Calculations on WC-type BRu (+3.6% biaxial strain in the (11-20) plane, other dimensions held) with r²SCAN (remark: without LO-TO splitting) yield a highest phonon wavenumber at q = 0 (without LO–TO splitting) of 477 1/cm. With r²SCAN, we obtain for CaGa2Te4 [P-42m, No. 111] an average volume per atom of 37 Å³ per atom. With HISS, we obtain for InLuSc [P4/nmm, No. 129] (on the lattice of LaScIn) a calculated bandgap energy of 0.0 eV. Calculations on BiCl6K2Li [R3, No. 146] with r²SCAN yield a calculated minimum direct energy gap of 4.389 eV. Calculations on BaSr3Zn2 [P4mm, No. 99] with SCAN yield a calculated bandgap energy of 0.0 eV. Calculations on C2HgN2S2 [P21/c] with LDA yield a calculated bandgap energy of 2.3 eV. Calculations on Hf5Hg [P4/mmm, No. 123] with TPSS yield a mean density of states in a window of roughly ±0.2 eV centred on EF of 1.143 states/eV per atom. When unstrained P (orthorhombic A17 black phosphorus, Cmce) is measured, the highest zone-centre phonon is 467 cm⁻¹ (Raman). With rVV10, we obtain for black P [Cmce] (-0.75% uniaxial strain along [100]) (remark: without LO-TO splitting) a highest phonon wavenumber at q = 0 (without LO–TO splitting) of 456 1/cm. With Stillinger-Weber (force field), we obtain for S2SeZn3 [R3m, No. 160] (+4.5% biaxial strain in the (0001) plane, other dimensions held) a total energy per atom referenced to zero strain of 46.98 meV per atom and a mean in-plane stress (negative in compression) of 7.520 GPa. Calculations on BaAu3Si [R3m] with HSE06 yield an average volume per atom of 23 Å³ per atom. Calculations on CdCsNaSe2 [I-4m2, No. 119] with r2SCAN+D3(BJ) yield a calculated bandgap energy of 1.8 eV. With HSE06+BSE, we obtain for AtH2Na3 [I4/mmm, No. 139] (-1% biaxial strain in the (001) plane) a lowest direct exciton binding energy of 0.641 eV, an excitation energy of the lowest-lying bright excitonic state of 3.939 eV and a real part of the complex refractive index at 589 nm with excitonic effects of 2.247. Calculations on HfO6SbY [P312, No. 149] with r²SCAN yield a formation energy per atom of -3.0 eV/atom. With SevenNet-l3i5 (machine-learned potential), we obtain for Sc2S [P63mc] an average volume per atom of 21 Å³ per atom. With PET-OMat-S+D3(BJ) (machine-learned potential), we obtain for ILi [P-3m1, No. 164] (+1% uniaxial strain along [1-100]) a softest optical mode frequency at q = 0 (negative if unstable) of 46.76 1/cm. With LDA, we obtain for 1T-PdSe2 [P-3m1] (at 4 GPa) a mean density of states in a window of roughly ±0.2 eV centred on EF of 0.405 states/eV per atom and an average vF of 6.144 10⁵ m/s.